Calculated properties

1. RhCuZnIn (F-43m, #216): DFT-r2SCAN volume 14.8 Å³/atom
2. TlNi$_{2}$S$_{2}$ (I4/mmm, #139): DFT-r2SCAN volume 18.4 Å³/atom; vs lab value: volume 18.36 Å³/atom (diffraction)
3. V$_{5}$Al$_{8}$ (Cm, #8): DFT-r2SCAN volume 14.9 Å³/atom
4. MoSn$_{2}$ (I4/mcm, #140): DFT-r2SCAN volume 20.8 Å³/atom
5. Ag$_{4}$ScF$_{7}$ (C2/m, #12): DFT-r2SCAN volume 14.9 Å³/atom
6. KRuO$_{3}$ (R-3, #148): DFT-r2SCAN volume 14.6 Å³/atom
7. La$_{2}$Rh$_{6}$B (Fm-3m, #225): DFT-r2SCAN volume 16.2 Å³/atom
8. C13H14ClN5 (P-1): r2SCAN+rVV10 volume 8.9 Å³/atom